Simulation summary

C<sub>3</sub>FN (P2<sub>1</sub>/m, #11), under an applied pressure of 3 GPa; r2SCAN+D3(BJ); effective mass of electrons: 1.16 m_0
Na<sub>3</sub>SbTe<sub>4</sub> (I-43m, #217); GGA-PBEsol; mass density: 4.727 g/cm³; mean nearest-neighbor separation: 2.943 Å; a: 7.898 Å; average first-shell bond length around the Te site: 2.754 Å
tetragonal InTe (I4/mcm), +1.6% uniaxial strain along [001]; HISS; theoretical direct gap E<sub>g</sub>,dir: 0.530 eV; median energy of optical transitions: 3.504 eV; vs expt.: unstrained InTe (I4/mcm): band gap = 0.22 eV (polycrystal, optical absorption)
In<sub>4</sub>AlP<sub>4</sub>Sb (Imm2, #44); GAM; volume: 27.0 A^3/atom
SrTaH7 (P21/m), at 3 GPa; r²SCAN (remark: doubtful: two programs disagree under PBEsol); effective mass of electrons: 1.98 m_0
α-Bi<sub>2</sub>SeO<sub>5</sub> (Aem2, #39); DD-RSH-CAM; theoretical bandgap energy: 4.87 eV
Zr<sub>3</sub>Ni<sub>4</sub>Si<sub>3</sub>Ge (Imm2, #44), -3% biaxial strain parallel to (001); r²SCAN; a: 3.748 Å; b: 12.38 Å; c-axis lattice parameter: 6.540 Å; mass density: 7.282 g/cm³; mean nearest-neighbor separation: 2.410 Å; shortest center-to-vertex distance in the Ge coordination polyhedron: 2.349 Å
ZrVPt<sub>2</sub>Se<sub>8</sub> (P2/m, #10); rVV10; net magnetic moment μ: 0.10 μB/atom
NaPbMnH<sub>6</sub> (F-43m, #216); PBEsol+DMFT; long-time d-shell moment in the paramagnet (maximum over sites): 2.144 μB; largest instantaneous d-electron local moment: 2.517 μB
FeCoPt<sub>4</sub>Ni<sub>4</sub> (P4mm, #99); optB88-vdW; net magnetic moment μ: 0.86 μB/atom
rock-salt SnSe (Fm-3m), +1.5% biaxial strain in the (111) plane; HSE; E(ε) − E(0): 2.876 meV atom⁻¹; average in-plane stress (tensile positive): 1.131 GPa
GaAl<sub>2</sub>P<sub>3</sub> (P3m1, #156); GGA-PBEsol; volume: 20.3 A^3/atom
B<sub>2</sub>SbAs (Cm, #8), uniaxial strain ε = +2% along [100]; HSE; theoretical bandgap energy: 1.20 eV
C<sub>16</sub>H<sub>4</sub>F<sub>6</sub>P<sub>2</sub>O<sub>2</sub> (P-1, #2); r2SCAN+D3(BJ); mass density: 1.897 g/cm³; mean nearest-neighbor separation: 1.305 Å; b: 6.095 Å; c-axis lattice parameter: 15.75 Å; average distance from the O site to its 2 nearest neighbors: 1.359 Å
SrCu<sub>2</sub>Se<sub>4</sub> (I4<sub>1</sub>/a, #88); MACE-MPA-0 (machine-learned potential); bulk modulus B<sub>0</sub>: 43 GPa
Sc2InAlN4 (P4mm); r²SCAN; enthalpy of formation: -1.33 eV atom⁻¹